DFT results

formula  symmetry  case  functional  result  lab value
BiTaO4  Cm  -  SevenNet-l3i5 (machine-learned potential)  cell volume per atom 16 A^3/atom  BiTaO4 (Pnna): volume 13.72 Å³/atom (diffraction)
ordered Sc₀.₅In₀.₅N  I4₁/amd  at 5 GPa  PET-MAD-S 1.6 (machine-learned potential)  cell volume per atom 12 A^3/atom  -
rhombohedral GeTe  -  under +5.4% shear between [112̄0] and [11̄00]  optPBE-vdW  calculated E_gap 0.2 eV  unstrained GeTe (distorted rock salt, R3m): band gap 0.6 eV
GaAl5P5As  Cm  at 2 GPa  hybrid DFT (HSE06)  calculated E_gap 2.1 eV  -
LaZr2Ir2  I4/mmm  on the lattice of LaTa2Ir2  hybrid DFT (HSE06)  average DOS within approximately ±0.2 eV of the Fermi level 0.562 states/eV per atom  -
Ta4Pt  Fmmm  -  DFT-PBEsol  Debye temperature derived from elastic moduli 222.5 K  -
ordered Sn₀.₃₇₅Si₀.₁₂₅Ge₀.₅  R3m  -  optB88-vdW  ΔHf 0.1 eV per atom  -
Sn₂Ni₃Cu₃  Fmmm  -  DFT-PBEsol  compression modulus 163 GPa  -
In4Ga3P3As4  R3m  +3% uniaxial strain along [0001], other dimensions held  PET-OMat-S (machine-learned potential)  lowest zone-center optical phonon frequency (negative if imaginary) 29.48 cm⁻¹  -
Na₂RbH₃  Immm  -  DFT-PBEsol  cell volume per atom 18 A^3/atom  -
Ga₂PtRh₃  P2/m  +3% isotropic strain within the (001) plane  MACE-MPA-0 (machine-learned potential)  lowest zone-center optical phonon frequency (negative if imaginary) 42.13 cm⁻¹  -
LaRa₂SbO₆  R3̄  -  DFT-PBEsol  lowest zone-center optical phonon frequency (negative if imaginary) 16.42 cm⁻¹; mean high-frequency relative permittivity 4.475; n∞ (orientational average) 2.115; optical anisotropy Δn (ne − no) -0.006  -
NiTaSi  P6̄2m  -  DFT-PBEsol  lowest zone-center optical phonon frequency (negative if imaginary) 108.2 cm⁻¹; phonon-induced electrical resistivity parallel to the basal plane at 300 K 196.2 micro-ohm cm; phonon-limited electrical resistivity ρc at 300 K 69.42 micro-ohm cm; electron-phonon coupling constant λ 0.638; conduction-electron mean free path at 300 K 2.024 nm  -
Pt₃Co  C2/m  +3.6% isotropic strain within the (001) plane  HSE12s  average DOS within approximately ±0.2 eV of the Fermi level 0.418 states/eV per atom; near-EF spin polarization -31.12 %; maximum local spin moment 2.652 μB; strain energy 34.79 meV/atom; half-trace of the in-plane stress tensor (compression negative) 9.893 GPa  unstrained Pt3Co (Pm-3m): ordered moment 1.64 μB (for Co, polarized neutron diffraction)
SnInNi  I4/mmm  keeping the NiAuSn lattice  WC  calculated E_gap 0.0 eV  -
zinc-blende CdSe  F-43m  -3% biaxial strain in the (110) plane  bond-order (force field)  strain energy 14.27 meV/atom; half-trace of the in-plane stress tensor (compression negative) -2.812 GPa  -